Task: estimate the SevenNet-0 (machine-learned potential) result for ordered Mg<sub>0.25</sub>Zn<sub>0.75</sub>O [Pm-3m].
Answer: volume per atom 10 Å³/atom

Task: estimate the PBE+U result for Y3CoO6 [Cmc21].
Answer: volume per atom 13 Å³/atom

Q: What does GGA-PBE give for TaWMo<sub>2</sub> [P2/m] (ε<sub>biax</sub> = +1% in the (001) plane)?
A: The volume per atom is 17 Å³/atom.

Q: What does GFN1-xTB (tight binding) give for ordered W<sub>0.25</sub>Mo<sub>0.75</sub>S<sub>2</sub> [Pmm2] (remark: doubtful: it relaxed to a cell whose proportions differ from the given one's by over 8%)?
A: The volume per atom is 18 Å³/atom.

Task: estimate the rev-vdW-DF2 result for NbBr<sub>4</sub> (niobium tetrabromide) [C2/m] (ε<sub>biax</sub> = +1.5% in the (100) plane).
Answer: volume per atom 29 Å³/atom
In the lab, unstrained NbBr4 (C2/m) shows a volume of 28.93 Å³/atom (298 K, diffraction).

Task: estimate the GGA-PBE result for Ir<sub>3</sub>Ni<sub>3</sub>GeSi<sub>2</sub> [P-6] (ε<sub>biax</sub> = -1.5% in the (0001) plane).
Answer: volume per atom 13 Å³/atom

Task: estimate the PET-OMat-S (machine-learned potential) result for Ce<sub>2</sub>Ru<sub>3</sub>Pt<sub>3</sub>B<sub>4</sub> [P6/mmm] (under uniaxial strain of +0.75% in the [0001] direction).
Answer: volume per atom 14 Å³/atom

Q: What does MACE-MPA-0 (machine-learned potential) give for β-iron monoboride?
A: The volume per atom is 8 Å³/atom.
In experiments on FeB (Pnma), the volume is 8.23 Å³/atom (300 K, diffraction).

Q: What does GGA-PBE give for BeCd<sub>2</sub>HgTe<sub>4</sub> [Pm] (ε<sub>biax</sub> = +0.75% in the (010) plane)?
A: The volume per atom is 33 Å³/atom.

Task: estimate the PET-OMat-S+D3(BJ) (machine-learned potential) result for SrV<sub>2</sub>P<sub>4</sub>O<sub>14</sub> [P-1] (under uniaxial strain of +1.5% in the [010] direction).
Answer: volume per atom 13 Å³/atom

Q: What does MACE-MPA-0+D3(BJ) (machine-learned potential) give for ordered Sn<sub>0.5</sub>Ge<sub>0.25</sub>Si<sub>0.25</sub>O<sub>2</sub> [Cmmm] (under uniaxial strain of -2% in the [010] direction)?
A: The volume per atom is 10 Å³/atom.

Q: What does PET-OMat-S (machine-learned potential) give for LaNiGa<sub>2</sub> [Cmmm] (under uniaxial strain of +1.2% in the [010] direction)?
A: The volume per atom is 20 Å³/atom.

Q: What does GGA-PBEsol give for ordered PbMgS<sub>1.5</sub>Se<sub>0.5</sub> [P3m1]?
A: The volume per atom is 29 Å³/atom.

Task: estimate the PET-OMat-S (machine-learned potential) result for trigonal Ge3SSeTe [P3m1].
Answer: volume per atom 24 Å³/atom

Q: What does GGA-PBEsol give for hcp Ag [P63/mmc]?
A: The volume per atom is 17 Å³/atom.
In experiments on Ag (P63/mmc), the volume is 17.81 Å³/atom (diffraction).

Q: What does PBE+D3(BJ) give for AuBiO<sub>2</sub> [P4mm]?
A: The volume per atom is 15 Å³/atom.

Q: What does PET-OMat-S (machine-learned potential) give for Ba<sub>2</sub>TiSnO<sub>6</sub> [P4/mmm]?
A: The volume per atom is 14 Å³/atom.

Task: estimate the vdW-DF2 result for Ni<sub>3</sub>Sn<sub>3</sub>In [Cm].
Answer: volume per atom 21 Å³/atom

Task: estimate the r²SCAN result for hexagonal tungsten disilicide [P6<sub>2</sub>22].
Answer: volume per atom 13 Å³/atom
In experiments on WSi2 (I4/mmm), the volume is 13.48 Å³/atom (diffraction).

Q: What does LAK give for SrHfO<sub>3</sub> (strontium hafnate) [Imma]?
A: The volume per atom is 14 Å³/atom.

Q: What does SCAN give for Zr4Cr2C3N3 [P4mm] (spins alternating (100) planes)?
A: The volume per atom is 12 Å³/atom.

Q: What does r²SCAN give for MgNi4S6 [R-3]?
A: The volume per atom is 15 Å³/atom.

Q: What does MACE-MPA-0 (machine-learned potential) give for YTaO<sub>4</sub> (yttrium tantalate) [P-4m2]?
A: The volume per atom is 12 Å³/atom.
When YTaO4 (P2/c) is measured, the volume is 12.21 Å³/atom (diffraction).

Q: What does SevenNet-0 (machine-learned potential) give for ordered Mg<sub>0.5</sub>Zn<sub>0.5</sub>SnO<sub>3</sub> [R3]?
A: The volume per atom is 12 Å³/atom.